Calculated properties

When orthorhombic LaYbO3 in Pnma, No. 62 is calculated with r2SCAN, the slope of E_g versus pressure is 0.9 meV/GPa, the calculated dE_g/d ln V is -0.13 eV, the calculated a_V (lowest direct gap) is -0.18 eV, the volume dependence of the magnetic moment, ∂ln m/∂ln V is 0.01 and the bulk modulus is 150 GPa.
When BaSnS2 in Pm, No. 6 is calculated with r2SCAN+rVV10, the slope of E_g versus pressure is -10.2 meV/GPa, the calculated dE_g/d ln V is 0.42 eV, the calculated a_V (lowest direct gap) is 0.40 eV and the bulk modulus is 41.8 GPa.
When Na2Ga3Sb3 in Pnma is calculated with r2SCAN+rVV10, the slope of E_g versus pressure is 20.9 meV/GPa, the calculated dE_g/d ln V is -0.74 eV, the calculated a_V (lowest direct gap) is -0.68 eV and the bulk modulus is 35.4 GPa.
We ran r2SCAN on Zr2ON2 in P1, No. 1 and found that its slope of E_g versus pressure is -2.8 meV/GPa, its calculated dE_g/d ln V is 0.59 eV, its calculated a_V (lowest direct gap) is 0.01 eV and its bulk modulus is 212 GPa.
We ran r2SCAN on Ag4RhF7 in F-43m, No. 216 and found that its slope of E_g versus pressure is 14.0 meV/GPa, its calculated dE_g/d ln V is -0.93 eV, its calculated a_V (lowest direct gap) is -0.93 eV and its bulk modulus is 66.4 GPa.
We ran r2SCAN+rVV10 on C9H6CoN8O2 in C2 and found that its slope of E_g versus pressure is -53.1 meV/GPa, its calculated dE_g/d ln V is 1.20 eV, its calculated a_V (lowest direct gap) is 1.17 eV, its volume dependence of the magnetic moment, ∂ln m/∂ln V is -0.01 and its bulk modulus is 22.6 GPa.
When MnMoTeO6 in P21212, No. 18 is calculated with r2SCAN+U+rVV10, the slope of E_g versus pressure is -62.4 meV/GPa, the calculated dE_g/d ln V is 3.89 eV, the calculated a_V (lowest direct gap) is 3.74 eV, the volume dependence of the magnetic moment, ∂ln m/∂ln V is 0.05 and the bulk modulus is 62.4 GPa.
When Mg14CoVO16 in Pmmm, No. 47 is calculated with r2SCAN+U, the slope of E_g versus pressure is -8.0 meV/GPa, the calculated dE_g/d ln V is 1.35 eV, the volume dependence of the magnetic moment, ∂ln m/∂ln V is 0.12 and the bulk modulus is 170 GPa.
When Rb3Y3PaSe8 in R-3m, No. 166 is calculated with r2SCAN+rVV10, the slope of E_g versus pressure is -66.5 meV/GPa, the calculated dE_g/d ln V is 2.26 eV, the calculated a_V (lowest direct gap) is 2.24 eV, the volume dependence of the magnetic moment, ∂ln m/∂ln V is 0.09 and the bulk modulus is 34.1 GPa.
When Sr3AlP3 in Cmce, No. 64 is calculated with r2SCAN+rVV10, the slope of E_g versus pressure is -20.4 meV/GPa, the calculated dE_g/d ln V is 1.09 eV, the calculated a_V (lowest direct gap) is 1.09 eV and the bulk modulus is 53.3 GPa.
When AuVO4 in Cc, No. 9 is calculated with r2SCAN+rVV10, the slope of E_g versus pressure is -17.2 meV/GPa, the calculated dE_g/d ln V is 0.39 eV, the calculated a_V (lowest direct gap) is 0.68 eV and the bulk modulus is 22.6 GPa.
When Nd4Si3S12 in R3c, No. 161 is calculated with r2SCAN (remark: 4f levels left out), the slope of E_g versus pressure is 2.7 meV/GPa, the calculated dE_g/d ln V is -0.16 eV, the calculated a_V (lowest direct gap) is -0.16 eV and the bulk modulus is 59.5 GPa.
When K6HgSe4 in P63mc, No. 186 is calculated with r2SCAN+rVV10, the slope of E_g versus pressure is 4.8 meV/GPa, the calculated dE_g/d ln V is -0.10 eV, the calculated a_V (lowest direct gap) is -0.10 eV and the bulk modulus is 20.1 GPa.
When monoclinic ZnP2 is calculated with r2SCAN, the slope of E_g versus pressure is 5.4 meV/GPa, the calculated dE_g/d ln V is -0.41 eV, the calculated a_V (lowest direct gap) is -0.41 eV and the bulk modulus is 75.6 GPa. Experiment gives it a bulk modulus of 64.5 GPa (single crystal, ultrasonic velocities).
We ran r2SCAN on CmTaO4 in P2/c, No. 13 and found that its slope of E_g versus pressure is -31.8 meV/GPa, its calculated dE_g/d ln V is 4.87 eV, its calculated a_V (lowest direct gap) is 5.10 eV, its volume dependence of the magnetic moment, ∂ln m/∂ln V is 0.05 and its bulk modulus is 153 GPa.
We ran r2SCAN+rVV10 on MgInGaTe4 in I-4, No. 82 and found that its slope of E_g versus pressure is -87.9 meV/GPa, its calculated dE_g/d ln V is 2.65 eV and its bulk modulus is 30.2 GPa.
When Sr4AlTaO8 in Cmmm, No. 65 is calculated with r2SCAN, the slope of E_g versus pressure is 6.9 meV/GPa, the calculated dE_g/d ln V is -0.95 eV, the calculated a_V (lowest direct gap) is -1.62 eV and the bulk modulus is 138 GPa.
We ran r2SCAN on PbTeO4 in C2/c, No. 15 and found that its slope of E_g versus pressure is 28.5 meV/GPa, its calculated dE_g/d ln V is -2.67 eV, its calculated a_V (lowest direct gap) is -3.01 eV and its bulk modulus is 93.8 GPa.
We ran r2SCAN on CaPdP2O7 in Imma, No. 74 and found that its slope of E_g versus pressure is -27.1 meV/GPa, its calculated dE_g/d ln V is 2.05 eV, its calculated a_V (lowest direct gap) is 1.99 eV and its bulk modulus is 75.6 GPa.
When K3TaS4 in Pnma, No. 62 is calculated with r2SCAN+rVV10, the slope of E_g versus pressure is -16.7 meV/GPa, the calculated dE_g/d ln V is 0.36 eV, the calculated a_V (lowest direct gap) is 0.36 eV and the bulk modulus is 21.3 GPa.
When BaCuScTeSe2 in Cmcm is calculated with r2SCAN+rVV10, the slope of E_g versus pressure is -7.2 meV/GPa, the calculated dE_g/d ln V is 0.33 eV, the calculated a_V (lowest direct gap) is -0.34 eV and the bulk modulus is 46.2 GPa.
When CoC2N4H2 in Pnnm, No. 58 is calculated with r2SCAN, the slope of E_g versus pressure is -39.6 meV/GPa, the calculated dE_g/d ln V is 1.38 eV, the calculated a_V (lowest direct gap) is 1.38 eV, the volume dependence of the magnetic moment, ∂ln m/∂ln V is -0.03 and the bulk modulus is 34.9 GPa.
When Ca4P2Te in Fd-3m is calculated with r2SCAN+rVV10, the slope of E_g versus pressure is -6.4 meV/GPa, the calculated dE_g/d ln V is 0.25 eV, the calculated a_V (lowest direct gap) is 0.22 eV and the bulk modulus is 38.9 GPa.
We ran r2SCAN+U on BiCrSbO6 in P42nm, No. 102 and found that its slope of E_g versus pressure is -1.1 meV/GPa, its calculated dE_g/d ln V is 0.20 eV, its calculated a_V (lowest direct gap) is 0.38 eV, its volume dependence of the magnetic moment, ∂ln m/∂ln V is 0.32 and its bulk modulus is 181 GPa.